When BaNdMn₂O₅ in P4/mmm is calculated with r2SCAN, the volume per atom is 13.3 Å3/atom.
We ran r2SCAN on ScInTe₃ in R3̄m (ISPIN = 1) and found that its volume per atom is 35.0 Å3/atom.
We ran r2SCAN on tetragonal spinel MnV₂O₄ in I4₁/amd and found that its volume per atom is 10.8 Å3/atom. Experimentally, MnV2O4 (Fd-3m) has a volume of 11.04 Å³/atom (diffraction).
When cinnabar-type cadmium telluride is calculated with HSE06+D3, the volume per atom is 29.7 Å3/atom. Experimentally, CdTe (F-43m) has a volume of 34.01 Å³/atom (diffraction).
We ran r2SCAN on Hf3AuN in Cmcm and found that its volume per atom is 16.8 Å3/atom.
When Ba₇Sr₈MgO₁₆ in C2/m (ISPIN = 1) is calculated with r2SCAN0, the volume per atom is 18.4 Å3/atom.
We ran r2SCAN on Mn₃Al₉Si in P6₃/mmc and found that its volume per atom is 14.2 Å3/atom.
We ran r2SCAN+rVV10 on Sm₂Se₂S in Pnma and found that its volume per atom is 24.4 Å3/atom.
We ran r2SCAN on LaThN₂ in R3̄m and found that its volume per atom is 17.9 Å3/atom.
When ordered Mg₀.₇₅Cd₀.₂₅Te in P4̄m2 is calculated with r2SCAN+rVV10, the volume per atom is 33.7 Å3/atom.
When K₂HgGeTe₄ in I4̄2m is calculated with r2SCAN, the volume per atom is 34.1 Å3/atom.
When Ti₂Ta₄Nb₅ in P1̄ is calculated with r2SCAN+rVV10, the volume per atom is 17.7 Å3/atom.
We ran r2SCAN on Ti3Al2O in P4132 and found that its volume per atom is 13.6 Å3/atom.
We ran r2SCAN on Sr₄Sn₁₁MoO₁₆ in P1 and found that its volume per atom is 18.6 Å3/atom.
We ran r2SCAN on La₁₂Y₁₁AlO₂₄(O₂)₁₂ in Cm and found that its volume per atom is 14.0 Å3/atom.
We ran PBEsol on AlHf₃N₂ in P6₃/mmc and found that its volume per atom is 14.0 Å3/atom.
When KDyTe₂ in R3̄m is calculated with r2SCAN, the volume per atom is 35.5 Å3/atom.
When Ti₅GeSb₂ in I4/mcm is calculated with r2SCAN, the volume per atom is 17.5 Å3/atom.
We ran r2SCAN+rVV10 on dibarium silicide in Pnma and found that its volume per atom is 37.8 Å3/atom.
We ran r2SCAN on GdMg₂Cu in Cmcm and found that its volume per atom is 21.8 Å3/atom.
We ran HSE06 on Cr₂SnTeO₈ in Cmmm and found that its volume per atom is 10.8 Å3/atom.
When Bi₂₃AuTe₂₄Se₂₄ in Cm is calculated with r2SCAN+rVV10, the volume per atom is 31.9 Å3/atom.
When Rb₂TiTeO₆ in R3 is calculated with r2SCAN, the volume per atom is 15.9 Å3/atom.
When ErNi₂Al₃ in P6/mmm is calculated with BEEF-vdW, the volume per atom is 15.9 Å3/atom.